Simulation summary

Ca<sub>3</sub>SrS<sub>4</sub> [P4/mmm], +1.5% uniaxial strain along [110] / vdW-DF2 / lowest ω<sub>opt</sub>(Γ) (< 0 if imaginary): 71.44 cm⁻¹
NiAs-type MgTe [P6<sub>3</sub>/mmc], +0.5% biaxial strain in the (0001) plane / r2SCAN+D3(BJ)-ATM / computed bandgap: 1.37 eV; vs measured: unstrained MgTe (phase not stated): band gap = 3.5 eV (approximate value)
GaFe<sub>3</sub>Sb<sub>2</sub> [P6/mmm] / PBEsol+DMFT / maximum dynamically screened moment of a d shell in the paramagnetic state: 1.595 μB / max. instantaneous d moment: 2.235 μB / quasiparticle mass renormalisation: 3.779
Pt<sub>2</sub>FeSb [I4/mmm] / PBEsol / K<sub>0</sub>: 180 GPa
Ni<sub>2</sub>Zr<sub>2</sub>Ca [I4/mmm] / HSE06 / density of states within about 0.2 eV of the Fermi energy: 0.340 states/eV per atom / G<sub>VRH</sub>: 37.74 GPa / VRH-averaged elastic modulus E: 98.99 GPa / single-crystal elastic constant C11: 162.0 GPa / single-crystal elastic constant C12: 59.59 GPa / single-crystal elastic constant C13: 69.30 GPa
PbTe [P6<sub>3</sub>/mmc] / TM / atomic volume: 34.3 Å³/atom; vs measured: PbTe (Fm-3m): volume = 33.73 Å³/atom (diffraction)
Cs2K3NaH4Cl2 [C2] / PET-MAD-S 1.6+D3(BJ) (machine-learned potential) / atomic volume: 29.7 Å³/atom
Pb<sub>4</sub>MgS<sub>5</sub> [R3m] / r²SCAN / enthalpy of formation: -0.70 eV atom⁻¹
Fe<sub>2</sub>TlNaS<sub>4</sub> [Cm] / SCAN (remark: not the ground state; doubtful) / density of states within about 0.4 eV of the Fermi energy: 0.765 states/eV per atom
Cu<sub>2</sub>Zr<sub>3</sub>Hf [P4mm] / PBEsol / single-crystal elastic constant C33: 160.8 GPa / single-crystal elastic constant C44: 69.18 GPa / polarization-averaged intraband plasma energy: 3.726 eV / ab-plane unscreened plasma frequency: 3.933 eV / c-axis unscreened plasma energy: 3.273 eV / ρ<sub>0λ</sub> averaged over transport directions: 16.47 10⁻¹⁶ Ω m²
Sn<sub>2</sub>HgMgP<sub>4</sub> [I-4], +1.6% uniaxial strain along [001], other dimensions held / r²SCAN / lowest ω<sub>opt</sub>(Γ) (< 0 if imaginary): 52.27 cm⁻¹
HfRhNiCu [Pmmm], +1.6% biaxial strain in the (001) plane / r2SCAN+rVV10 / density of states within about 0.2 eV of the Fermi energy: 0.251 states/eV per atom / Fermi velocity averaged over the Fermi surface: 3.303 10⁵ m/s / average in-plane stress (tensile positive): 4.532 GPa